Calculated properties

BEEF-vdW predicts that MoTaSe4 (P-6m2) has a ΔE$_f$ of -0.69 eV per atom. r²SCAN gives TiNbVW (F$\bar{4}$3m, cubic) (at 1.5 GPa) a lowest optical-branch frequency at the BZ center (negative for an imaginary mode) of 166.2 cm-1. RPA@r2SCAN gives RbKBr$_2$ (Fm$\bar{3}$m, cubic) a ΔE$_f$ of -2.04 eV per atom. GGA-PBEsol gives Be$_4$Te$_3$Se (Amm2, orthorhombic) (+3% biaxial strain in the (010) plane, other dimensions held) (remark: without LO-TO splitting) an ω$_{max}$(Γ) of 493 cm-1. HSE03 gives Al$_2$SbAs (P4/mmm, tetragonal) (remark: doubtful: the cell and its end members may not have kept one structure) a ΔH$_{mix}$ relative to AlAs (Fm$\bar{3}$m) and AlSb (Fm$\bar{3}$m) of 70.46 meV/atom. LDA gives Hf$_2$CN$_4$ (P$\bar{3}$m1, trigonal) a reciprocal of the direction-averaged inverse hole effective mass of 1.559 m_e. GGA-PBEsol gives Sr$_4$SbBiO (I4mm, tetragonal) (remark: without LO-TO splitting) an ω$_{max}$(Γ) of 279 cm-1. r²SCAN predicts that GeSi$_4$C$_5$ (P3m1, trigonal) has an average electron effective mass of 0.36 m_e. PET-OMat-S (machine-learned potential) predicts that Ga$_3$Al$_2$P$_5$ (R3m, rhombohedral) has an average κ$_L$ at room temperature of 41.74 W m-1 K-1, a lattice contribution to the thermal conductivity normal to the c axis at room temperature of 48.26 W m-1 K-1 and an average κ$_L$ at room temperature (isotopically pure) of 42.81 W m-1 K-1. r²SCAN predicts that NiZnTe (F$\bar{4}$3m, cubic) has a V/N of 17.6 Å^3/atom. r²SCAN gives NiAs-type ScTe (P63/mmc) a ΔE$_f$ of -1.36 eV per atom. WC predicts that Sn$_3$Pb$_3$Si$_4$Ge$_2$ (Cm, monoclinic) (remark: doubtful: it includes the strain energy of another functional's geometry) has a ΔE$_f$ of 0.22 eV per atom. HSE06 predicts that FrYSe2 (R-3m) (-0.8% uniaxial strain along [11-20]) has a mean lateral strain ε$_{lat}$ of 0.194 %. r²SCAN gives Al2PSb (Pmc21) (-1% biaxial strain in the (001) plane) a d$_{max}$ from Al to its first coordination shell of 2.658 Å and a (001) out-of-plane strain of 0.455 %. HSE06 predicts that Ag4SrAs2 (R-3m) has a density of states within about 0.2 eV of the Fermi energy of 0.045 states/eV per atom. GGA-PBEsol gives TiNiCuAl (F-43m) a lowest optical-branch frequency at the BZ center (negative for an imaginary mode) of 132.4 cm-1, an electron-phonon coupling parameter of 0.304 and a mean free path of electrons at room temperature of 5.057 nm. HSE06 predicts that CuNi$_3$In$_4$ (Im$\bar{3}$m, cubic) has a V/N of 15.5 Å^3/atom. r²SCAN gives mercuric molybdate (HgMoO$_4$) (C2/c, monoclinic) (-2.4% biaxial strain in the (100) plane) a lowest optical-branch frequency at the BZ center (negative for an imaginary mode) of 66.71 cm-1, an average high-frequency dielectric constant of 5.138 and a long-wavelength refractive index n$_∞$ averaged over polarisation directions of 2.267. r2SCAN+D3(BJ) gives Hf$_3$TeS$_2$H$_3$Br$_3$ (Cm, monoclinic) a ΔE$_f$ of -1.35 eV per atom. r²SCAN predicts that Ca$_2$PdNiZn (Imm2, orthorhombic) (+3% biaxial strain in the (001) plane) has a lowest optical-branch frequency at the BZ center (negative for an imaginary mode) of 97.66 cm-1. HSE06 gives TiNbRu$_2$ (Cmcm, orthorhombic) a calculated E$_g$ of 0.00 eV. Experimentally, Ag2GeS3 (Cmc21) has a smallest direct gap of 2.13 eV (powder, UV-vis diffuse reflectance). HSE06 predicts that Ag$_2$GeS$_3$ (Cmc2$_1$, orthorhombic) has a calculated lowest direct band-gap energy E$_{dir}$ of 1.688 eV. r²SCAN gives Au2CdSiSeTe3 (Cm) (on the lattice of Ag2CdSiSeTe3) (remark: without LO-TO splitting) an ω$_{max}$(Γ) of 353 cm-1. PBEsol+DMFT gives Nb$_2$Pt$_3$ (I4/mmm, tetragonal) a largest long-lived d-shell local moment in the paramagnetic state of 0.098 μ_B, a maximum instantaneous local moment of a d shell of 1.716 μ_B and a mass enhancement factor of 1.062.